Calculations on Sc2Mo3Ge4 (Pnma, #62) with r2SCAN meta-GGA yield a calculated E_gap of 0.0 eV.
Calculations on TeF4 (P212121, #19) with r2SCAN meta-GGA yield a calculated E_gap of 4.8 eV.
Experimentally, CuSbSe2 (Pnma) has a band gap of 1.04 eV (powder, diffuse reflectance). Calculations on příbramite (CuSbSe2) (Pnma, #62) with HSE06 hybrid DFT yield a calculated E_gap of 1.2 eV.
With HSE06 hybrid DFT, we obtain for NaBa2O (Cmme, #67) a calculated E_gap of 0.0 eV.
With r2SCAN meta-GGA, we obtain for Pb2HoSbO6 (R-3, #148) (no spin) (remark: 4f levels left out) a calculated E_gap of 3.3 eV.
Calculations on SnBrF (Pnma, #62) with DD-RSH-CAM with spin-orbit coupling yield a calculated E_gap of 4.5 eV.
Calculations on Li2YInO4 (Imm2, #44) with r2SCAN meta-GGA yield a calculated E_gap of 3.2 eV.
With G0W0 with spin-orbit coupling, we obtain for Li2PdH4 (Cmce, #64) a calculated E_gap of 1.8 eV.
Calculations on γ-Na2BeF4 with HSE06 hybrid DFT yield a calculated E_gap of 9.2 eV.
Calculations on CaNbB4 (P6/mmm) with DFT (PBEsol) yield a calculated E_gap of 0.0 eV.
With HSE06 with spin-orbit coupling, we obtain for PbLa2S4 (P-4, #81) a calculated E_gap of 2.0 eV.
With r2SCAN meta-GGA, we obtain for Pd2HgZn (I4/mmm, #139) a calculated E_gap of 0.0 eV.
Calculations on AgZn2InSe4 (I-42m, #121) with HSE06 hybrid DFT yield a calculated E_gap of 1.5 eV.
Calculations on CaMgPb2 (P4/mmm, #123) with DFT (PBEsol) yield a calculated E_gap of 0.0 eV.
With GW (G0W0@r2SCAN), we obtain for ZnBr2 (P3121, #152) a calculated E_gap of 5.6 eV.
Calculations on CaAg2Cl4 (Cmmm) with DD-r2SCANH with spin-orbit coupling yield a calculated E_gap of 4.2 eV.
With r2SCAN+U, we obtain for calcite-type CoCO3 a calculated E_gap of 3.2 eV.
When AlPO4 (phase not stated) is measured, the optical gap is 8.1 eV. Calculations on CrVO4-type AlPO4 with HSE06 hybrid DFT yield a calculated E_gap of 7.3 eV.
Calculations on RaGaGeH (P3m1, #156) with HSE06 hybrid DFT yield a calculated E_gap of 0.6 eV.
Calculations on Sr2ZnWN4 (I-4, #82) with HSE06 hybrid DFT yield a calculated E_gap of 3.3 eV.
Calculations on PrBiO3 (Pnma, #62) with HSE06 hybrid DFT (remark: 4f levels left out) yield a calculated E_gap of 3.8 eV.
Calculations on Hg2AlSBr2 (P-1, #2) with HSE06 hybrid DFT yield a calculated E_gap of 1.9 eV.
Calculations on Pb2Fe(CN)6 (P-3, #147) with HSE06 hybrid DFT yield a calculated E_gap of 4.8 eV.
Calculations on LaAcAl2O6 (Fm-3m, #225) with HSE06 hybrid DFT yield a calculated E_gap of 5.2 eV.
With HSE06 hybrid DFT, we obtain for BrF5 (Cmc21) a calculated E_gap of 5.3 eV.
With HSE06 hybrid DFT, we obtain for ScTaO3F2 (C2/c, #15) a calculated E_gap of 4.4 eV.
With r2SCAN meta-GGA, we obtain for Tl2SrCl4 (I4/mmm, #139) a calculated E_gap of 3.8 eV.
As measured, BaSnO3 (Pm-3m) has a band gap of 2.97 eV (cubic perovskite, single crystal, 300 K, STEM-EELS). Calculations on cubic BaSnO3 (Pm-3m) with an optimally tuned hybrid with spin-orbit coupling yield a calculated E_gap of 3.2 eV.
With DD-r2SCANH with spin-orbit coupling, we obtain for NaAgO (I4/mmm, #139) a calculated E_gap of 3.2 eV.
Calculations on Ba3TaAs3O (Pnma, #62) with HSE06 hybrid DFT yield a calculated E_gap of 1.6 eV.
With DD-r2SCANH with spin-orbit coupling, we obtain for MoAs2Te2 (P3m1) a calculated E_gap of 1.2 eV.
With HSE06 hybrid DFT, we obtain for scheelite SrWO4 (I41/a, #88) a calculated E_gap of 6.1 eV.